{"formula": "Sn4Cu3Au", "sg": "P2/m", "case": "neutral Sn-on-Cu antisite (Sn_Cu) (site 1 of 3), supercell of 32 atoms", "xc": "DFT (r2SCAN)", "mean density of states in a window of roughly ±0.4 eV centred on EF [states/eV per atom]": 0.336}
{"formula": "Pd2LiSb", "sg": "Fm-3m", "xc": "DFT-LDA", "mean density of states in a window of roughly ±0.4 eV centred on EF [states/eV per atom]": 0.436}
{"formula": "A15 Nb3Ge", "case": "Bi on the Ge site (Bi_Ge), 25% Bi doping", "xc": "RPBE", "remark": "doubtful", "mean density of states in a window of roughly ±0.4 eV centred on EF [states/eV per atom]": 0.901}
{"formula": "Si2CGe", "sg": "P-4m2", "case": "neutral F interstitial (F_i), supercell of 32 atoms", "xc": "DFT (PBEsol)", "mean density of states in a window of roughly ±0.4 eV centred on EF [states/eV per atom]": 0.187}
{"formula": "Mg4P2Se", "sg": "P4/mmm", "case": "Sb on the Se site (Sb_Se), on 1 of 4 sublattice sites", "xc": "DFT (PBE)", "mean density of states in a window of roughly ±0.4 eV centred on EF [states/eV per atom]": 0.491}
{"formula": "Ru2Pt", "sg": "R32", "case": "Au substituting for Ru (next to 6 Pt and 6 Ru), 1 in 16", "xc": "DFT (r2SCAN)", "mean density of states in a window of roughly ±0.4 eV centred on EF [states/eV per atom]": 1.137}
{"formula": "Sn2CuAuNi4", "sg": "R-3m", "case": "neutral Ni-on-Sn antisite (Ni_Sn), supercell of 32 atoms", "xc": "DFT (r2SCAN)", "mean density of states in a window of roughly ±0.4 eV centred on EF [states/eV per atom]": 0.652}
{"formula": "tetragonal FeZr2", "case": "neutral Fe-on-Zr antisite (Fe_Zr), supercell of 24 atoms", "xc": "DFT (PBEsol)", "mean density of states in a window of roughly ±0.4 eV centred on EF [states/eV per atom]": 1.127, "electron spin polarization in an energy window around EF [%]": -3.45, "total magnetic moment per cell [Bohr magnetons]": 2.895, "largest atomic spin magnetic moment [Bohr magnetons]": 2.447}
{"formula": "AlB2-type MnB2", "sg": "P6/mmm", "expt.": "ordered moment = 2.6 μB (powder, for Mn, neutron diffraction)", "xc": "DFT (PBE)", "mean density of states in a window of roughly ±0.4 eV centred on EF [states/eV per atom]": 0.252, "largest atomic spin magnetic moment [Bohr magnetons]": 2.343}
{"formula": "NbTaMo2O8", "sg": "Cmm2", "xc": "DFT-LDA", "mean density of states in a window of roughly ±0.4 eV centred on EF [states/eV per atom]": 0.405, "mixing enthalpy with respect to P-421m MoTaO4 and P-421m MoNbO4 [meV per atom]": -1.777}
{"formula": "Al2La2I", "sg": "P6_3/mmc", "case": "neutral La monovacancy (V_La), supercell of 40 atoms", "xc": "DFT (r2SCAN)", "mean density of states in a window of roughly ±0.4 eV centred on EF [states/eV per atom]": 0.451}
{"formula": "Ni2Pt3Fe", "sg": "P4/mmm", "xc": "DFT (PBEsol)", "mean density of states in a window of roughly ±0.4 eV centred on EF [states/eV per atom]": 1.246, "electron spin polarization in an energy window around EF [%]": -32.82, "largest atomic spin magnetic moment [Bohr magnetons]": 2.860}